Calculated properties

At the r2SCAN+rVV10 level, Ti4Te5 in C2/m (no spin) shows a volume of 23.7 Å^3/atom. At the r2SCAN+rVV10 level, SnNi3Te4 in P6_3/mmc shows a formation energy per atom of -0.21 eV/atom. At the DFT (r2SCAN) level, Ta4Si in Cmmm shows a net magnetization of 0.00 μ_B/atom. According to DFT (r2SCAN), Ga4PdCr7 in P4/mmm has a formation energy per atom of -0.13 eV/atom. At the r2SCAN+rVV10 level, Zn3Cd4Cu3Ni2 in Amm2 shows a net magnetization of 0.00 μ_B/atom. According to DFT (r2SCAN), Ir2BaO5 in R-3m has a volume of 12.7 Å^3/atom. According to r2SCAN+rVV10, In3Lu2P5 in P3m1 has a formation energy per atom of -0.89 eV/atom. At the r2SCAN+U level, NiCu2Cl6 in C2/m shows a shear modulus μ of 10 GPa and an elastic modulus (E) of 25 GPa. According to r2SCAN+U, Li5Mn7O16 in Pnnm has a theoretical density of 4.12 g/cm³ and a decomposition energy (negative if stable) of -8 meV/atom. At the PBEsol+U+V level, GaFe2O4 in P4_122 (element: Fe) shows a mean Hubbard parameter U from linear-response calculations of 6.80 eV, an average metal–ligand intersite Hubbard V from linear response of 1.00 eV and a d-orbital contribution to the valence band maximum from PBEsol+U+V of 23 %. In the lab, AlMn2B2 (Cmmm) shows an ordered moment of 0.71 μB (for Mn, 1.6 K, neutron powder diffraction). At the DFT (r2SCAN) level, MAB phase AlMn2B2 shows a largest atomic magnetic moment of 2.39 μ_B, a saturation magnetic polarisation Js of 0.00 T, an absolute DOS spin polarization at EF of 0.00 % and an energy gain of the FM state over the most stable alternative spin configuration of -126 meV per magnetic atom. According to DFT (r2SCAN), MnAl4N5 in I-4 (remark: the magnetic order is undecided) has a net magnetization of 0.40 μ_B/atom. According to r2SCAN+rVV10, La2GeTe4 in P-4m2 has a volume of 30.9 Å^3/atom. At the DFT (r2SCAN) level, ReSrO3 in Pnma shows a shear modulus μ of 75 GPa and an elastic modulus (E) of 200 GPa. According to DFT (r2SCAN), Ba2Sb2Te5 in I4/mmm has a theoretical density of 6.00 g/cm³, a decomposition energy (negative if stable) of 230 meV/atom, a cohesive energy of 3.06 eV/atom and a Fermi-level density of states of 0.64 per eV per atom. According to DFT (r2SCAN), Fe8BeB15 in P1 has a volume of 7.2 Å^3/atom.